{"compound": "RuScAs", "space_group": "P6̄2m, #189", "method": "r²SCAN+rVV10", "volume [A^3/atom]": 16}
{"compound": "Fe4O4(P2O7)", "space_group": "C2", "method": "DFT-PBE", "largest site-resolved magnetic moment [μB]": 3.48, "magnetization [T]": 0.00, "energy gain of the FM state over the most stable alternative spin configuration [meV per magnetic atom]": -435}
{"compound": "CoCu₂I₄", "space_group": "I4̄2m, #121", "method": "DFT-HSE06", "net spin moment [μ_B/atom]": 0.0}
{"compound": "ReBa₂O₄", "space_group": "I4/mmm, #139", "method": "DFT-HSE06", "volume [A^3/atom]": 15}
{"compound": "BiI", "space_group": "P21/m", "method": "DFT-HSE06", "calculated E_g (direct) [eV]": 1.47, "experiment": "BiI (C2/m): band gap 0.14 eV (ARPES on cleaved)"}
{"compound": "NaBiO₃ (sodium bismuthate)", "space_group": "R3c, #161", "method": "the learned potential PET-MAD, at its own relaxed structure and not DFT's", "MLIP-relaxed volume [A^3/atom]": 13.18, "energy above competing phases from a machine-learned potential [meV per atom]": 51, "experiment": "NaBiO3 (R-3): volume 14.31 Å³/atom (diffraction)"}
{"compound": "Na2(OH)I", "space_group": "I4/mmm", "method": "DFT-PBE", "net spin moment [μ_B/atom]": 0.0}
{"compound": "Mo₂Cs₃Br₉", "space_group": "R3m, #160", "method": "r²SCAN+U+rVV10", "ΔE_f [eV/atom]": -1.5}
{"compound": "WCrBa₂O₆", "space_group": "Fm3̄m, #225", "method": "DFT-r2SCAN", "density [g/cm³]": 7.87, "cohesive energy [eV/atom]": 6.04, "density of states at the Fermi level [per eV per atom]": 0.174}
{"compound": "CoBaOS", "space_group": "Cmcm, #63", "method": "DFT-r2SCAN", "volume [A^3/atom]": 19}
{"compound": "AgLi₂PS₄", "space_group": "I4̄2m, #121", "method": "DFT-r2SCAN", "calculated VBM–CBM gap [eV]": 2.5}
{"compound": "Li3BaCuSe3", "space_group": "Pmma", "method": "r²SCAN+rVV10, from the elastic constants", "polycrystalline longitudinal sound velocity [km/s]": 4.21, "v_t (polycrystal) [km/s]": 2.42, "Debye temperature θ_D calculated from elastic constants [K]": 292}
{"compound": "Cs3Cu8Se6", "space_group": "C2/m", "method": "DFT-r2SCAN", "net spin moment [μ_B/atom]": 0.0}
{"compound": "Bi₅ZrSm₃", "space_group": "P6₃/mcm, #193", "method": "r²SCAN+U", "total-energy difference between valence configurations (trivalent minus divalent) [eV per ion]": -0.25, "volumetric shrinkage −ΔV/V on valence change from 2+ to 3+ [%]": 6.9}
{"compound": "LuLiCs₂F₆", "space_group": "Fm3̄m, #225", "method": "r²SCAN+rVV10", "net spin moment [μ_B/atom]": 0.0}
{"compound": "MgTa2O4", "space_group": "Pmma", "system": "no spin", "method": "DFT-r2SCAN", "density [g/cm³]": 9.67, "cohesive energy [eV/atom]": 6.85}
{"compound": "Na₂ZrP₂O₈", "space_group": "P3̄, #147", "method": "DFT-r2SCAN", "net spin moment [μ_B/atom]": 0.0}
{"compound": "CuCs₂SbSe₄", "space_group": "Fddd, #70", "method": "r²SCAN+rVV10", "ΔE_f [eV/atom]": -0.8}
{"compound": "Mg₂Ge₃O₁₀H₄", "space_group": "P1, #1", "method": "PBEsol, quasi-harmonic to first order", "PBEsol coefficient of linear thermal expansion (CLTE) at 300 K, averaged over the three axes [×10⁻⁶ K⁻¹]": 8.6, "average linear thermal expansion coefficient from 300 to 1000 K calculated with PBEsol [×10⁻⁶ K⁻¹]": 10.8, "Grüneisen γ (PBEsol, 300 K)": 1.23}
{"compound": "NiK₂S₂", "space_group": "Immm, #71", "method": "r²SCAN+rVV10", "net spin moment [μ_B/atom]": 0.0}
{"compound": "GaBeNiMn", "space_group": "F4̄3m, #216", "method": "DFT-r2SCAN", "net spin moment [μ_B/atom]": 1.0}
{"compound": "S₂Cl₂ (disulfur dichloride)", "space_group": "Fdd2, #43", "method": "r²SCAN+D4", "calculated E_g (direct) [eV]": 2.63}
{"compound": "ScCuAl", "space_group": "Cmcm", "method": "DFT-PBE", "net spin moment [μ_B/atom]": 0.0}
{"compound": "CdSb₂O₆", "space_group": "P3̄1m, #162", "method": "DFT-r2SCAN", "net spin moment [μ_B/atom]": 0.0}